Computed values

Task: estimate the GW (G0W0@LDA) result for InAlPSb (space group Pmm2, no. 25) (-3% axial strain along [001] at fixed cross-section).
Answer: calculated energy band gap 0.68 eV

Task: estimate the LDA (VWN) result for h-boron nitride (at 6 GPa).
Answer: calculated energy band gap 2.78 eV
When BN (hexagonal, P63/mmc) at ambient pressure is measured, the band gap is 6.4 eV (approximate).

Q: What does r2SCAN give for MoSiC2 (space group P3m1, no. 156) (at 12 GPa)?
A: The calculated energy band gap is 0.00 eV.

Task: estimate the PBE result for Sn2SiGeO8 (space group Immm, no. 71) ((001) in-plane biaxial strain of +1%).
Answer: calculated energy band gap 0.87 eV

Q: What does HSE06 give for a sheet of GeSe (-2% uniaxial strain in its plane, at right angles to a shortest lattice vector)?
A: The calculated energy band gap is 1.16 eV.

Q: What does r2SCAN give for niobium dioxide (space group I4_1/amd, no. 141) (+1% axial strain along [110] at fixed cross-section)?
A: The calculated energy band gap is 0.00 eV.
When unstrained NbO2 (I41/a) is measured, the band gap is 0.88 eV.

Q: What does revPBE give for rock-salt cesium bromide?
A: The calculated energy band gap is 4.55 eV.
In the lab, CsBr (Pm-3m) shows a band gap of 7.5 eV (mean value).

Q: What does PBEsol give for an ultrathin sheet of TiMoTe4?
A: The calculated energy band gap is 0.00 eV.

Q: What does GW (G0W0@PBE) give for LaTiSbO6 (space group P312, no. 149)?
A: The calculated energy band gap is 4.57 eV.

Task: estimate the PBEsol result for α-sodium iridate (-2.4% axial strain in the [010] direction).
Answer: calculated energy band gap 0.00 eV
As measured, unstrained Na2IrO3 (C2/m) has a band gap of 0.42 eV (Mott gap, approximate).

Task: estimate the HSEsol+SOC result for rock-salt cesium fluoride (space group Fm-3m, no. 225).
Answer: calculated energy band gap 7.17 eV
When it is measured, the band gap is 9.8 eV (rock salt, mostly low-temperature values).

Task: estimate the GW (G0W0@PBE) result for ordered GaSe0.5S0.5 (space group P3m1, no. 156).
Answer: calculated energy band gap 2.08 eV

Task: estimate the PBE+SOC result for diamond cubic Si (space group Fd-3m).
Answer: calculated energy band gap 0.60 eV
When it is measured, the band gap is 1.12 eV (diamond cubic, 300 K, absorptance spectroscopy with Tauc analysis).

Q: What does PBEsol give for SrSnHf2O6 (space group P4/mmm, no. 123)?
A: The calculated energy band gap is 2.95 eV.

Q: What does r²SCAN+SOC give for TaSi3C4 (space group Cm, no. 8)?
A: The calculated energy band gap is 0.00 eV.

Task: estimate the TPSS result for cubic strontium disilicide (-4.5% biaxial (111) strain at constant perpendicular cell length).
Answer: calculated energy band gap 0.00 eV
In experiments on unstrained SrSi2 (P4332), the band gap is 0.04 eV (polycrystal, electrical transport).

Task: estimate the rev-vdW-DF2 result for Ge4SSeTe2 (space group Pm, no. 6) (at 1.5 GPa) (remark: doubtful: the gap is so narrow that the bands may be crossed or inverted).
Answer: calculated energy band gap 0.14 eV

Task: estimate the PBEsol result for GaAl2As3 (space group P3m1, no. 156) ((11-20) in-plane biaxial strain of -1%).
Answer: calculated energy band gap 1.03 eV

Q: What does PBEsol give for xifengite (Fe5Si3) (-3.6% biaxial (0001) strain at constant perpendicular cell length)?
A: The calculated energy band gap is 0.00 eV.
In the lab, unstrained Fe5Si3 (P63/mcm) shows a band gap of 0 eV (metallic, no gap).

Task: estimate the WC result for body-centered cubic vanadium.
Answer: calculated energy band gap 0.00 eV
In the lab, it shows a band gap of 0 eV (a metal, no gap).

Q: What does PBE give for CoNiAl2 (space group P2/m, no. 10) (+1.5% biaxial (010) strain at constant perpendicular cell length)?
A: The calculated energy band gap is 0.00 eV.

Task: estimate the PBEsol result for FeCrSiGe (space group P2_1, no. 4) ((100) in-plane biaxial strain of +0.5%).
Answer: calculated energy band gap 0.00 eV

Q: What does LDA give for 2H-WSSe ((0001) in-plane biaxial strain of -2%)?
A: The calculated energy band gap is 0.68 eV.
When WSSe (P3m1) is measured, the optical gap is 1.89 eV (film, 1 layer, 4 K, reflectance contrast and photoluminescence).

Q: What does HSE06@PBE give for AlB7N8 (space group Cmm2, no. 35) (-1.5% axial strain in the [100] direction)?
A: The calculated energy band gap is 5.37 eV.